Within SevenNet-l3i5 (machine-learned potential), FePb2TaO6 (iron lead tantalum oxide) in Fm-3m, cubic is found to have a cell volume per atom of 13 Å³/atom.
Within r2SCAN+D3(BJ), Mg6Te5Se in P31m, trigonal is found to have a cell volume per atom of 32 Å³/atom.
Within PET-OMAD-S+D3(BJ) (machine-learned potential), ordered W0.5Mo0.5Se1.5Te0.5 in Pmn21, orthorhombic is found to have a cell volume per atom of 20 Å³/atom.
Within GGA-PBEsol, keatite (silica) in P43212, tetragonal is found to have a cell volume per atom of 14 Å³/atom. As measured, it has a volume of 13.22 Å³/atom (293 K, diffraction).
Within PET-OMat-S (machine-learned potential), Pb3CdSn2Te4Se2 in Cmmm, orthorhombic is found to have a cell volume per atom of 32 Å³/atom.
calcium hexaboride (CaB6) in Pm-3m, cubic was studied in GGA-PBEsol, where its cell volume per atom equals 10 Å³/atom. In experiments on it, the volume is 10.17 Å³/atom (diffraction).
Within LDA, ordered CuGa0.5Al0.5O2 in P-3m1, trigonal is found to have a cell volume per atom of 10 Å³/atom.
Within SevenNet-l3i5 (machine-learned potential), GaInN2 in P3m1 is found to have a cell volume per atom of 14 Å³/atom.